Simulation summary

Q: What does r2SCAN+rVV10 give for the (010) HgRbSbSe3 surface (P21/c, monoclinic) (outermost layer half a layer of Hg, subsurface RbSe, from the bulk band edges)?
A: The electron affinity is 2.82 eV.

Q: What does r2SCAN with HSE06 band edges give for a Sb vacancy (V_Sb) in Na3O3Sb (I-43m, cubic) (defect formation energy minimized over growth conditions) (remark: further charges may be stable)?
A: The formation energy with Fermi level at valence band top (charge +2) is 4.28 eV, the formation energy with Fermi level at valence band top (charge +1) is 4.22 eV, the formation energy with Fermi level at valence band top (charge 0) is 5.57 eV, the formation energy with Fermi level at valence band top (charge -1) is 7.19 eV, the formation energy with Fermi level at valence band top (charge -2) is 9.74 eV and the formation energy with Fermi level at valence band top (charge -3) is 13.06 eV.

Task: estimate the r2SCAN+U result for a random mixed crystal of MnCaSiO4 (Pnma, orthorhombic).
Answer: energy of formation -2.96 eV/atom

Q: What does DD-RSH-CAM give for a Pb dopant on a Bi site (Pb_Bi) in BiBrO2Sr (Cmcm, orthorhombic)?
A: The transition level above valence band (+1/0) is 1.28 eV, the transition level below conduction band (+1/0) is 3.99 eV, the transition level above valence band (0/-1) is 1.71 eV and the transition level below conduction band (0/-1) is 3.56 eV.

Task: estimate the DFT (r2SCAN) result for the (110) cubic O3SrTi surface (outermost layer half a layer of O, subsurface SrTiO, from the bulk band edges).
Answer: ionization energy 6.38 eV
Experiment gives O3SrTi (cubic perovskite, Pm-3m) an ionisation energy of 7.5 eV ((001) face, photoelectron spectroscopy).

Q: What does DFT (r2SCAN) give for the (100) face of barite (BaO4S) (outermost layer O (out of 3 O), subsurface S, 2 O (out of 3 O), BaO, BaO and 3 O)?
A: The surface energy is 0.69 J/m2.

Q: What does r2SCAN with HSE06 band edges give for a Li dopant on a Sr site (Li_Sr) in Ag2S4SiSr (I222, orthorhombic)?
A: The transition level above valence band (0/-1) is 0.04 eV and the transition level below conduction band (0/-1) is 1.67 eV.

Q: What does r2SCAN with HSE06 band edges give for interstitial Sr in Sr3BN3 (P4/mmm) (remark: further charges may be stable)?
A: The transition level below conduction band (+2/+1) is 0.05 eV and the transition level below conduction band (+1/0) is 0.01 eV.

Q: What does DFT (r2SCAN) give for a random alloy of Cr0.5Fe1.5B (I4/mcm) (remark: The cell didn't keep the structure that is given, since the atoms of one kind of site moved 0.09 Å together, so its values are those of a distorted form)?
A: The energy of formation is -0.19 eV/atom.

Q: What does hybrid DFT (HSE06) give for N on Se's site in SrCu2GeSe4 (Ama2) (site 4b at 0.25 0.05 0.25) (remark: further charges may be stable)?
A: The transition level above valence band (0/-1) is 0.31 eV and the transition level below conduction band (0/-1) is 1.39 eV.

Q: What does r2SCAN with HSE06 band edges give for H in an interstitial position (H_i) in copper tungsten oxide Cu2WO4 (P-1, triclinic)?
A: The unpaired electrons (charge +1) is 0.00, the unpaired electrons (charge 0) is 1 and the unpaired electrons (charge -1) is 0.00.

Q: What does DFT (r2SCAN) give for the (100) O4SZn surface (Pnma, orthorhombic) (outermost layer half a layer of Zn, subsurface 3 O)?
A: The outer atoms move out from slab middle (Zn) is -1.01 Å.

Q: What does r2SCAN with HSE06 band edges give for Li in an interstitial position (Li_i) in O9P2Th2 (Cmce, orthorhombic) (remark: further charges may be stable)?
A: The transition level above valence band (+1/0) is 5.93 eV and the transition level below conduction band (+1/0) is 1.02 eV.

Q: What does r2SCAN+rVV10 give for the (001) face of tin telluride SnTe2 (Pbca, orthorhombic) (outermost layer Te, subsurface Sn)?
A: The outer atoms move out from slab middle (Te) is -0.08 Å.

Q: What does DFT (r2SCAN) give for a neutral S vacancy in vysotskite (PdS) (P42/m) (S-rich)?
A: The unrelaxed formation energy is 2.84 eV and the change of net moment is 0.0 μB.

Q: What does DFT (r2SCAN) give for the (0001) face of titanium selenide Ti2Se3 (R-3, rhombohedral) (outermost layer half a layer of Ti, subsurface 3 Se)?
A: The work function is 3.82 eV.

Q: What does hybrid DFT (HSE06) give for the La–Ga complex (La_Hf–Ga_Hf) in hafnium zirconium oxide HfZrO4 (Pc, monoclinic) (ordered arrangement of the alloy atoms) (remark: the host may rearrange around Ga_Hf–La_Hf(0))?
A: The metastable transition level above valence band (0/-1) is 1.89 eV and the metastable transition level below conduction band (0/-1) is 3.69 eV.

Q: What does DFT (r2SCAN) give for the (010) Ca2O8Se3 surface (P-1, triclinic) (outermost layer O, subsurface O, Se and Se, from the bulk band edges)?
A: The electron affinity is 2.74 eV.

Task: estimate the DFT (r2SCAN) result for a single Ba ↔ Rb site swap in rubidium barium chromium oxide Rb2BaCr2O8 (R-3m, rhombohedral) (charge: 0).
Answer: energy to exchange two nearby atoms 0.27 eV

Q: What does r2SCAN+rVV10 give for the (0001) face of hafnium tungsten oxide HfW2O8 (P-3m1, trigonal) (outermost layer O, subsurface W)?
A: The cleavage energy is 36.5 meV/Å² and the tensile surface stress averaged over directions is 0.1 N/m.

Q: What does DFT (r2SCAN) give for the (110) face of molybdenum iron boride Mo2FeB2 (P4/mbm, tetragonal) (outermost layer B, subsurface Mo2B2)?
A: The work function is 4.95 eV.

Q: What does DFT (r2SCAN) give for a self-trapped electron in AgBiSCl2 (Cmcm) (remark: no self-trapped carrier was found)?
A: The trapping energy is 0.00 eV.

Task: estimate the r2SCAN with HSE06 band edges result for Li on Zn's site in ZnSb2O6 (P42/mnm) (remark: further charges may be stable).
Answer: zero phonon line (electron capture at charge 0) 2.19 eV, relaxation energy (electron capture at charge 0) 0.88 eV, mean phonon energy (electron capture at charge 0) 63 meV, lower bound on the Huang Rhys factor (electron capture at charge 0) 14.0, classical barrier to nonradiative capture (electron capture at charge 0) 0.48 eV and emission peak if radiative (electron capture at charge 0) 1.31 eV

Q: What does r2SCAN+rVV10 with HSE06 band edges give for a Te vacancy (V_Te) in chalcopyrite AgGaTe2?
A: The unpaired electrons (charge +2) is 0.00, the unpaired electrons (charge 0) is 0.00, the unpaired electrons (charge -1) is 1 and the unpaired electrons (charge -2) is 0.00.

Task: estimate the DFT (r2SCAN) result for the (0001) face of calcium gold aluminum germanide CaAuAl4Ge2 (R-3m, rhombohedral) (outermost layer half a layer of Ca, subsurface Ge).
Answer: tensile surface stress averaged over directions 0.1 N/m

Task: estimate the r2SCAN+rVV10 result for Cd2Cl6Ge (P-31m, trigonal).
Answer: layer electron affinity 3.27 eV, layer thickness between outermost nuclei 2.91 Å, layer strain when freed -0.2 %, layer spacing in the crystal 5.84 Å and shortest contact between layers 3.65 Å

Q: What does DFT (r2SCAN) give for a neutral Zn vacancy (V_Zn) in CaO8Si3Zn (P-1, triclinic) (in the zinc-rich limit)?
A: The defect formation energy is 7.36 eV.

Q: What does DFT (r2SCAN) give for the (001) face of Zr3TiBi2 intermetallic (Immm, orthorhombic) (outermost layer Zr, subsurface Bi)?
A: The outer atoms move out from slab middle (Zr) is -0.41 Å.

Q: What does r2SCAN with HSE06 band edges give for an O vacancy (V_O) in strontium lanthanum gallium oxide SrLaGaO4 (I4mm, tetragonal) (4b position, fractional coordinates 0, 0.5, 0.15) (remark: further charges may be stable)?
A: The emission width at 300 K (hole capture at charge +1) is 0.63 eV.

Q: What does r2SCAN+U+rVV10 give for the (111) C20H28CoNa2O26 surface (P-1, triclinic) (outermost layer HO3, subsurface CH5O)?
A: The outer atoms move out from slab middle (H) is -0.10 Å.

Q: What does DFT (r2SCAN) give for a random mixed crystal of SiGe (10.9% Ge) (Fd-3m, cubic)?
A: The mixing energy is 3.2 meV/atom, the interaction parameter is 0.033 eV per shared site, the density is 2.68 g/cm³ and the volume above Vegard's law is -0.2 %.

Q: What does DFT (r2SCAN) give for the (111) face of EuRh2 intermetallic (Fd-3m, cubic) (outermost layer Rh, subsurface Eu)?
A: The work function is 2.95 eV.